Simulation summary

HSE06 hybrid DFT run on Sr2BaAsPO8 (R3m) finished: computed smallest direct gap = 6.417 eV, median energy of the optical transitions = 13.01 eV
HSE06 hybrid DFT run on Sr₂SnO₄ (P2₁/c, monoclinic), +1.6% uniaxial strain along [010], other dimensions held finished: computed smallest direct gap = 4.008 eV; vs measured: unstrained Sr2SnO4 (Cmce): optical gap = 4.6 eV (roughly, at an unstated temperature, by optical absorption)
HSE06+D3 run on C₂H₆Hg (P2₁/c, monoclinic), +3.38% shear strain between [001] and [010] finished: computed smallest direct gap = 5.346 eV, energy relative to the unstrained cell = 0.200 meV/atom, shear stress = 0.177 GPa
DD-r2SCANH run on Sc₂GeO₅ (C2/c, monoclinic), -2% uniaxial strain along [010] finished: computed smallest direct gap = 7.622 eV
HSE06 hybrid DFT run on NaTiSe₄ (P2₁/c, monoclinic), +2% biaxial strain in the (010) plane finished: computed smallest direct gap = 1.850 eV, energy relative to the unstrained cell = 3.276 meV/atom, mean in-plane stress, positive in tension = 1.018 GPa
GW (G0W0@r2SCAN) run on S (P2₁/c, monoclinic) finished: computed smallest direct gap = 4.199 eV
HSE06+D3 run on LuGaCl₆ (C2, monoclinic) finished: computed smallest direct gap = 5.131 eV, median energy of the optical transitions = 10.54 eV
HSE06+D3 run on C6H6GaIO2 (P-1) finished: computed smallest direct gap = 4.330 eV
HSE06 hybrid DFT run on stannite-type Cu₂ZnGeS₄, +3% shear strain between [001] and [100] finished: computed smallest direct gap = 1.671 eV, median energy of the optical transitions = 6.378 eV; vs measured: unstrained Cu2ZnGeS4 (stannite, I-42m): band gap = 2.25 eV (300 K, direct)
Hartree-Fock run on H₄GeNCl₃ (R3, rhombohedral) finished: computed smallest direct gap = 9.432 eV
AK13 run on Nb₁₂WO₃₃ (C2, monoclinic), -0.5% biaxial strain in the (100) plane finished: computed smallest direct gap = 2.688 eV
TASK run on PbO₂ (Pnma, orthorhombic), -1.5% biaxial strain in the (010) plane (remark: doubtful: the gap is so narrow that the bands may be crossed or inverted) finished: computed smallest direct gap = 0.204 eV
DFT (PBEsol) run on Cs3AsF6 (Fm-3m) finished: computed smallest direct gap = 4.370 eV
DSH run on LaLuCu2O4 (P-3m1) finished: computed smallest direct gap = 4.895 eV
HSE06+D3(BJ) run on C₂As₂F₁₂N₂Te₄ (P2₁/c, monoclinic) finished: computed smallest direct gap = 2.095 eV
evGW0@r2SCAN run on Be2ZnSSe2 (Cmc21) finished: computed smallest direct gap = 4.824 eV
HSE06+D3 run on GeF₄ (C2/c, monoclinic) finished: computed smallest direct gap = 8.342 eV
r2SCAN0 run on MgPb₃S₂SeTe (I4mm, tetragonal), -0.8% uniaxial strain along [110] finished: computed smallest direct gap = 2.151 eV, median energy of the optical transitions = 4.600 eV
HSE06 hybrid DFT run on CdSnP₂ chalcopyrite finished: computed smallest direct gap = 1.209 eV, hole mass (harmonic mean over directions) = 0.188 m_e; vs measured: band gap = 1.17 eV (chalcopyrite, direct, lowest interband transition A)
DD-RSH-CAM run on RaMgSbH (P3m1, trigonal), on the lattice of RaMgAsH finished: computed smallest direct gap = 2.976 eV
HSE06 hybrid DFT run on InGa₂BN₄ (R3m, rhombohedral) finished: computed smallest direct gap = 2.100 eV
TPSS run on KO₃Br (P2₁/m, monoclinic) finished: computed smallest direct gap = 4.454 eV
HSE06+D3(BJ) run on C₁₀H₄Cl₅NO₂S (P1̄, triclinic), -3% uniaxial strain along [001], other dimensions held finished: computed smallest direct gap = 3.290 eV, energy relative to the unstrained cell = 0.772 meV/atom, uniaxial stress, positive in tension = -0.577 GPa
AM05 run on NaLi₃Nb₄O₁₂ (Im3̄m, cubic) finished: computed smallest direct gap = 1.710 eV
DD-r2SCANH+SOC run on CsRbK₂Pt₂Te₄ (C2, monoclinic) finished: computed smallest direct gap = 2.373 eV
AM05 run on Mg₄Zr₃TiO₁₂ (P4/mmm, tetragonal), at 2 GPa finished: computed smallest direct gap = 0.726 eV
DFT-LDA run on SeO₃ (Cmcm, orthorhombic), at 2 GPa finished: computed smallest direct gap = 1.967 eV
HSE06 hybrid DFT run on ScGeNO₂ (I2₁2₁2₁, orthorhombic), on the lattice of ScHfNO2 finished: computed smallest direct gap = 1.937 eV, hole mass (harmonic mean over directions) = 1.224 m_e
DFT (PBEsol) run on ordered Sr₀.₇₅Ca₀.₂₅O₃ (C2, monoclinic), +3.6% shear strain between [010] and [001] finished: computed smallest direct gap = 2.302 eV
SOGGA run on LiSnCl₃ (Pm, monoclinic) finished: computed smallest direct gap = 3.322 eV
HSE06 hybrid DFT run on La4Al3InO12 (P-1) finished: computed smallest direct gap = 5.887 eV
DD-RSH-CAM run on Ge₃H₁₀Cl₂N₂O₄ (P1̄, triclinic) finished: computed smallest direct gap = 7.724 eV